When TiPbO3 (I4/m) is measured, the volume is 14.65 Å³/atom (293 K, diffraction).
Task: estimate the r2SCAN+rVV10 result for PX-phase TiPbO₃.
Answer: volume 14.4 A^3/atom

Q: What does MACE-MPA-0 (machine-learned potential) give for Cu2CdSiO4 (space group P-3m1)?
A: The volume is 12.1 A^3/atom.